Computed values

Cd2Zn2Se3Te (space group C2) (-0.5% biaxial strain in the (001) plane) was studied in mBEEF, where its calculated E_g^dir equals 1.427 eV.
Within AM05, LaNiGa₃ (space group I4mm, No. 107) is found to have a mean density of states in a window of roughly ±0.2 eV centred on E_F of 0.501 states/eV per atom.
Co₅Ga₃ (space group Cmmm, No. 65) was studied in PET-OMat-S (machine-learned potential), where its lowest optical phonon frequency at Γ (imaginary shown as negative) equals 106.8 cm-1.
Experimentally, KNbO3 (P4mm) has a volume of 12.98 Å³/atom (diffraction). rhombohedral KNbO3 (space group R3m) was studied in PET-OMAD-S (machine-learned potential), where its volume per atom equals 12.9 Å³ per atom.
Zr3Hf2TiGe2P (space group Amm2) (Amm2 order with 33% unlike pairs) was studied in r2SCAN, where its mean density of states in a window of roughly ±0.4 eV centred on E_F equals 0.401 states/eV per atom and its energy per atom referenced to the Amm2-ordered phase with 67% unlike pairs equals 3.743 meV/atom.
Within r2SCAN, CaRhIn2 (space group Cmcm) is found to have a mean density of states in a window of roughly ±0.2 eV centred on E_F of 0.490 states/eV per atom.
Bi3SbV4O16 (space group P2) (-1.6% biaxial strain in the (100) plane) was studied in PBEsol, where its volume per atom equals 12.8 Å³ per atom.
Within rMS-RPBEl, Sr2Ti3O8 (space group C2/m) is found to have a median energy of optical transitions of 7.113 eV.
Within HSE06, YCuS₂ (space group C2/m, No. 12) is found to have an enthalpy of formation of -1.62 eV per atom.
CoMnS3 (space group P21/m) was studied in mBEEF, where its mean density of states in a window of roughly ±0.2 eV centred on E_F equals 0.413 states/eV per atom, its spin polarisation of the electronic states near the Fermi level equals -35.40 % and its highest spin moment of any atom equals 2.651 Bohr magnetons.
PdSn₃P₄ (space group Pc, No. 7) was studied in BEEF-vdW (remark: doubtful: it includes the strain energy of another functional's geometry), where its enthalpy of formation equals -0.02 eV per atom.
Ba₃SrNb₂O₉ (space group P6₃/mmc, No. 194) (+1% equibiaxial strain in (0001)) was studied in r2SCAN, where its strain energy E_s equals 1.530 meV/atom and its average of the two in-plane principal stresses (tension taken as positive) equals 1.721 GPa.
Within PBE+U, EuTcGe (space group Pnma, No. 62) is found to have a highest spin moment of any atom of 6.710 Bohr magnetons.
Within HSE06, YNi₂B₂ (space group Fddd, No. 70) is found to have an enthalpy of formation of -0.40 eV per atom.
Ca₂Pt₂Al (space group Immm, No. 71) was studied in r2SCAN+rVV10, where its mean density of states in a window of roughly ±0.2 eV centred on E_F equals 0.380 states/eV per atom.
Within AM05, Hf₄GaSe₈ (space group F4̄3m, No. 216) (remark: doubtful: it includes the strain energy of another functional's geometry) is found to have an enthalpy of formation of -1.15 eV per atom.